* AuBr<sub>2</sub>Na in R-3m, no. 166, fixed AgAuBr<sub>2</sub> cell: r2SCAN meta-GGA conduction-band effective mass 0.27 m_0
* Al<sub>3</sub>GaN<sub>4</sub> in P-43m, no. 215: DFT-LDA enthalpy of formation -1.53 eV per atom
* ScBi in Fm-3m: DFT (PBEsol) second-order elastic constant C<sub>44</sub> 20.34 GPa
* NbSi<sub>6</sub>W<sub>2</sub> in C2/m, no. 12: DFT (PBE) enthalpy of formation -0.39 eV per atom
* N<sub>2</sub>SnZn in P2<sub>1</sub>/c, no. 14: r2SCAN meta-GGA average volume per atom 14.2 Å³ per atom
* S<sub>2</sub>Se<sub>2</sub>SnZr, 2D form, both in-plane lattice constants changed by -1%: RPBE mean density of states in a window of roughly ±0.2 eV centred on E<sub>F</sub> 0.143 states/eV per atom
* MgTe<sub>3</sub>Zn<sub>2</sub> in Cm, no. 8, +3% [100] uniaxial strain: DFT (PBEsol) strain energy per atom 4.072 meV per atom, uniaxial stress (+ tensile, − compressive) 1.476 GPa
* wurtzite ZnS in P63mc, started as wurtzite: Stillinger-Weber (force field) average volume per atom 19.7 Å³ per atom; vs measured: volume = 19.81 Å³/atom (diffraction)
* As<sub>2</sub>SeZn<sub>4</sub> in P-6m2, no. 187: MACE-MPA-0 (machine-learned potential) (remark: without LO-TO splitting) highest optical phonon frequency at Γ 304 1/cm
* Mo4S5Se3 in Pm, Pm order with 55% unlike pairs: HSE06 hybrid DFT (remark: doubtful: it includes the strain energy of another functional's geometry) E<sub>rel</sub> (reference: Pm ordering, 50% unlike pairs) 0.014 meV per atom
* Al<sub>2</sub>AsGa<sub>3</sub>P<sub>4</sub> in Cm, no. 8: DFT (PBEsol) calculated smallest valence-to-conduction band gap at the same k-point 1.748 eV
* Cd<sub>2</sub>N<sub>2</sub>Zn in I4/mmm, no. 139, -0.75% [110] uniaxial strain: DFT (PBEsol) average volume per atom 14.4 Å³ per atom
* ZrTiO4 in Cmmm, -1% biaxial strain in the (001) plane: DFT (PBEsol) harmonic average of the effective mass of holes over crystal directions 1.879 m_0, strain energy per atom 2.848 meV per atom, mean in-plane stress (negative in compression) -3.678 GPa
* Br<sub>3</sub>Cl<sub>3</sub>Cs<sub>2</sub>Ge<sub>2</sub> in P-4m2, no. 115: HSE06 hybrid DFT calculated smallest valence-to-conduction band gap at the same k-point 1.575 eV
* TiWO5 in Pmm2: DFT-LDA (remark: doubtful: it includes the strain energy of another functional's geometry) enthalpy of formation -2.80 eV per atom
* AgCuNi in P3m1, no. 156: PET-OMat-S (machine-learned potential) second-order elastic constant C<sub>44</sub> 41.49 GPa, ν (Hill average) 0.339, longitudinal wave speed c<sub>L</sub> in a polycrystal 4.604 km/s, polycrystalline transverse sound velocity 2.275 km/s, θ<sub>D</sub> from elastic constants 319.6 K
* CdCl2-type NiCl2 in R-3m: rVV10 lowest optical phonon frequency at Γ (imaginary shown as negative) 160.3 1/cm
* FH<sub>4</sub>N Ih: GW (G₀W₀@PBE) calculated smallest valence-to-conduction band gap at the same k-point 10.06 eV
* Mo<sub>2</sub>N<sub>3</sub>W in P-6m2, no. 187, -2% [0001] uniaxial strain: DFT (PBEsol) average volume per atom 9.7 Å³ per atom
* Bi<sub>2</sub>Te<sub>3</sub>, 2D form, both in-plane lattice constants changed by +1.5%: DFT (PBE) valence band maximum below the vacuum level 5.50 eV
* CrO<sub>7</sub>Si<sub>2</sub>Y in Cmme, no. 67: PBE+U highest spin moment of any atom 2.890 μ_B
* low cristobalite (O<sub>2</sub>Si), [001]–[100] shear strain: +4.5%: DFT-LDA (remark: without LO-TO splitting) highest optical phonon frequency at Γ 1191 1/cm; vs measured: unstrained O2Si (P41212): highest zone-centre phonon = 1196 cm⁻¹ (powder, infrared spectroscopy)
* AlCoNiPt in Pmmm, no. 47: DFT (PBEsol) total magnetic moment per atom 0.42 μB per atom
* Al<sub>2</sub>CNZr<sub>4</sub> in P-3m1, no. 164: DFT (PBEsol) average volume per atom 16.5 Å³ per atom
* In<sub>4</sub>SSe<sub>3</sub>, 2D form, both in-plane lattice constants changed by +1.6%: DFT (PBEsol) conduction-band effective mass 0.18 m_0
* hexagonal TeZn in P6<sub>3</sub>mc, no. 186: DFT (PBEsol) average volume per atom 27.9 Å³ per atom; vs measured: volume = 27.59 Å³/atom (diffraction)
* ZrTiTe4 in P-3m1: r2SCAN+rVV10 mean density of states in a window of roughly ±0.2 eV centred on E<sub>F</sub> 0.346 states/eV per atom
* Ge2SbAsTe5 in P3m1, +0.5% biaxial strain in the (0001) plane: rev-vdW-DF2 calculated VBM–CBM gap 0.16 eV
* SSb<sub>3</sub>Se<sub>2</sub> in P-3m1, no. 164: DFT (PBEsol) enthalpy of formation -0.08 eV per atom
* Bi<sub>3</sub>SbTe<sub>6</sub> in R3m, no. 160: vdW-DF-cx calculated smallest valence-to-conduction band gap at the same k-point 0.237 eV
* O<sub>10</sub>Ta<sub>3</sub>V in Pm, no. 6, -0.8% biaxial strain parallel to (001): DFT (PBEsol) strain energy per atom 2.147 meV per atom, mean in-plane stress (negative in compression) -3.064 GPa
* STeZn<sub>2</sub> in R3m, no. 160, +2.25% uniaxial deformation along [0001], cell otherwise fixed: r2SCAN meta-GGA (remark: without LO-TO splitting) highest optical phonon frequency at Γ 282 1/cm